Within PBEsol, GaAuZr (#12) is found to have a volume of 17.9 A^3/atom.
Within MS1, lithium hydride (#160) is found to have a volume of 7.9 A^3/atom. As measured, LiH (Fm-3m) has a volume of 8.16 Å³/atom (diffraction).
ZnMoNb2 (#123) was studied in PET-OMat-S (machine-learned potential), where its volume equals 16.7 A^3/atom.
YBS3 (#12) was studied in PET-OMAD-S (machine-learned potential), where its volume equals 17.5 A^3/atom.
Ga4TeS3 (P3m1) was studied in HSE06+D3(BJ), where its volume equals 22.8 A^3/atom.
AlAu5Hf (#123) was studied in PBEsol, where its volume equals 17.9 A^3/atom.
titanium digermanide (#139) was studied in PET-OMat-S (machine-learned potential), where its volume equals 16.4 A^3/atom. In experiments on TiGe2 (Fddd), the volume is 15.97 Å³/atom (diffraction).
Within MS1, Ga2In2Ba (#139) (at 6 GPa) is found to have a volume of 23.2 A^3/atom.
Within r2SCAN, monteponite (cadmium(II) oxide) is found to have a volume of 13.0 A^3/atom. Experiment gives CdO (Fm-3m) a volume of 12.95 Å³/atom (diffraction).
Within r2SCAN, indium(III) nitride (#187) is found to have a volume of 13.1 A^3/atom. In experiments on InN (P63mc), the volume is 15.39 Å³/atom (diffraction).
Within PBEsol, ZnGa2GeN4 (#82) is found to have a volume of 11.3 A^3/atom.
LiLuNiSn (F-43m) (-2% biaxial strain in the (001) plane) was studied in HSE06, where its volume equals 16.3 A^3/atom.
Within HSE06, Al3Ru2 (#139) is found to have a volume of 13.4 A^3/atom.
SnPb5S5Se (#156) was studied in LDA, where its volume equals 25.6 A^3/atom.
Ba3B2Ti3O12 (#189) was studied in PBEsol, where its volume equals 12.6 A^3/atom. As measured, it has a volume of 13.03 Å³/atom (diffraction).
Rb5Cs3Te4 (#6) was studied in SCAN+rVV10, where its volume equals 48.0 A^3/atom.
Within r2SCAN, half-Heusler PdZrGe (#216) is found to have a volume of 19.2 A^3/atom.
AlGa5P6 (#25) was studied in GFN1-xTB (tight binding), where its volume equals 22.3 A^3/atom.
Within r2SCAN, BeK4P2 (#166) is found to have a volume of 32.2 A^3/atom. In experiments on BeK4P2 (R-3m), the volume is 32.36 Å³/atom (diffraction).
Within LDA, SnGe4C (#119) (at 2 GPa) is found to have a volume of 19.1 A^3/atom.
Within HSE03, InMg3Ni2Rh2 (#69) (+1.5% biaxial strain in the (100) plane) is found to have a volume of 14.9 A^3/atom.
Within r2SCAN, In4PN3 (Cm) is found to have a volume of 17.8 A^3/atom.
Within PET-MAD-S 1.6 (machine-learned potential), TiAs (P63/mmc) (at 5 GPa) is found to have a volume of 16.6 A^3/atom.
NbRb2CsSe3Te (#8) (+2% uniaxial strain along [010]) was studied in AM05, where its volume equals 40.6 A^3/atom.